DFT results

[MACE-MPA-0 (machine-learned potential)] rhombohedral As3 Ga4 In3 Sb4 (R3m), under biaxial strain of +1.2% in the (0001) plane: strain energy = 2.477 meV per atom, average in-plane normal stress (+ tensile, − compressive) = 1.097 GPa
[DFT (PBEsol)] SrCuO2 (Cmmm): average DOS within approximately ±0.2 eV of the Fermi level = 0.554 states/eV per atom
[HSE06 hybrid DFT] orthorhombic Cs1 Li2 Rb1 S1 Se1 (Amm2): calculated lowest direct bandgap = 2.784 eV
[r2SCAN meta-GGA] cubic Ca2 O6 Sc1 Ta1 (Fm-3m), cell parameters taken from ScPb2TaO6: electron effective mass m* = 0.59 m0
[DFT (PBEsol)] tetragonal Ag2 Mg1 Sc1 (P4/mmm): elastic modulus C13 = 69.29 GPa, elastic modulus C33 = 101.2 GPa, elastic modulus C44 = 48.02 GPa, Hill-averaged Poisson ratio = 0.327, polycrystalline P-wave velocity = 4.325 km s⁻¹, isotropic aggregate VS = 2.192 km s⁻¹
[DFT (PBEsol)] stannite-type CuMn2InSe4 (I-42m), +1% [110] uniaxial strain: orientationally averaged effective hole mass (harmonic average) = 2.772 m0, largest local spin magnetic moment μ_spin = 4.006 μ_B, strain energy = 0.345 meV per atom, σ (uniaxial, tension positive) = 0.474 GPa
[r2SCAN meta-GGA] CdPbAs2 (I-42d): V/N = 30.0 Å³/atom
[r2SCAN meta-GGA] orthorhombic Ta1 V2 (Cmmm), -0.8% [100] uniaxial strain: V/N = 15.0 Å³/atom; vs measured: unstrained Ta1 V2 (Fd-3m): volume = 15.29 Å³/atom (diffraction)
[PBEsol+DMFT] tetragonal Br2 Cl2 Cu1 Tl2 (I4/mmm), under biaxial strain of +1% in the (110) plane: calculated electronic band gap = 0.00 eV
[DFT (PBEsol)] Hg3AlSn4 (Cmmm): V/N = 24.0 Å³/atom
[AM05] monoclinic Au6 Ba2 Pb1 Tl5 (Pm) (remark: doubtful: it includes the strain energy of another functional's geometry): enthalpy of formation = -0.27 eV atom⁻¹
[HSE06 hybrid DFT] cubic Al1 Ni1 Pt1 Ti1 (F-43m): V/N = 13.9 Å³/atom
[rev-vdW-DF2] 1T-hafnium diselenide: electron effective mass m* = 0.42 m0
[mTASK] triclinic C10H10FeN4O10 (P-1), at a pressure of 4.5 GPa: magnetic moment = 0.11 μB/atom
[DFT (PBEsol)] trigonal Ag1 B1 Ti1 (P-3m1): V/N = 12.8 Å³/atom
[SCAN] cubic Ag1 Pt1 (Pm-3m): V/N = 15.9 Å³/atom
[PET-OMAD-S (machine-learned potential)] rhombohedral Ca4 Ni1 O6 (R-3c): GH = 68.06 GPa, Young's modulus E in the Hill approximation = 171.2 GPa, elastic modulus C11 = 199.2 GPa, elastic modulus C12 = 73.72 GPa, elastic modulus C13 = 67.79 GPa, elastic modulus C33 = 246.5 GPa
[r2SCAN meta-GGA] Mn3Si (Pm-3n), at 4 GPa: average DOS within approximately ±0.2 eV of the Fermi level = 0.947 states/eV per atom, spin polarization ratio near the Fermi energy = 63.30 %, largest local spin magnetic moment μ_spin = 1.718 μ_B; vs measured: Mn3Si (D0_3, Fm-3m) at ambient pressure: ordered moment = 0.19 μB (for Mn, 4.2 K, B/D sites)
[evGW0@r2SCAN] trigonal Li1 Na1 S4 Sc2 (P3m1), at a pressure of 8 GPa: calculated electronic band gap = 3.07 eV
[r2SCAN meta-GGA] tetragonal Cd1 Hg1 Se1 Te1 (P-4m2), Pmm2-type order, 33% pairs of dissimilar atoms: relative energy E_rel (reference: P-4m2 ordering) = 0.143 meV per atom
[DFT (PBEsol)] hexagonal Al4 Co2 Sc3 (P-6), FM spin arrangement: enthalpy of formation = -0.53 eV atom⁻¹
[DFT (PBEsol)] monoclinic C2 Cr1 Hf1 N2 Ti2 (Cm), Cm-type order, 54% pairs of dissimilar atoms: average DOS within approximately ±0.4 eV of the Fermi level = 0.362 states/eV per atom, spin polarization ratio near the Fermi energy = 3.41 %, largest local spin magnetic moment μ_spin = 1.803 μ_B, total energy with respect to the Cm configuration with 29% unlike-atom pairs = -9.059 meV per atom
[MACE-MPA-0 (machine-learned potential)] orthorhombic Ag1 Se3 Sr1 Y1 (Cmcm): lowest zone-center optical phonon frequency (negative if imaginary) = 40.94 1/cm
[DFT (PBEsol)] TaWMo2C4 (P3m1), +2% biaxial strain in the (0001) plane, other dimensions held: calculated electronic band gap = 0.00 eV
[DFT (PBEsol)] hexagonal Cd1 Mg1 Se3 Zn1 (P6_3mc): enthalpy of formation = -0.79 eV atom⁻¹
[AM05] scheelite-type calcium selenate: calculated electronic band gap = 2.79 eV
[DFT (PBEsol)] RbCeS2 (R-3m): largest local spin magnetic moment μ_spin = 0.914 μ_B
[r2SCAN meta-GGA] hexagonal Al3 Hf2 Zr2 (P6/mmm), under biaxial strain of +2% in the (0001) plane: lattice constant a = 5.486 Å, cell parameter along the c axis = 5.361 Å, calculated density = 7.371 g/cc, average distance from each atom to its closest neighbor = 2.808 Å, minimum distance from Al to its nearest neighbors = 2.743 Å, largest Al–ligand distance in the first coordination shell = 3.114 Å
[HISS+SOC] monoclinic C2 Sc2 Ta1 (C2/c), -3% biaxial strain in (001), no Poisson relaxation: average DOS within approximately ±0.2 eV of the Fermi level = 0.229 states/eV per atom, strain energy = 34.47 meV per atom, average in-plane normal stress (+ tensile, − compressive) = -13.74 GPa
[GFN1-xTB (tight binding)] orthorhombic ordered Ge0.5Si3.5C (Imm2), [010]–[001] shear strain: +2.25%: calculated electronic band gap = 0.00 eV
[MACE-MPA-0 (machine-learned potential)] monoclinic Cd1 Mg1 O4 Zn2 (Pm), under biaxial strain of +2% in the (010) plane: V/N = 13.7 Å³/atom
[DFT (PBEsol)] cubic Co1 Mg1 Mn1 Pt1 (F-43m), cell parameters taken from MgMnRhPt: elastic modulus C12 = 86.64 GPa, elastic modulus C44 = 79.91 GPa, largest local spin magnetic moment μ_spin = 3.319 μ_B, Hill-averaged Poisson ratio = 0.290, polycrystalline P-wave velocity = 4.191 km s⁻¹, isotropic aggregate VS = 2.277 km s⁻¹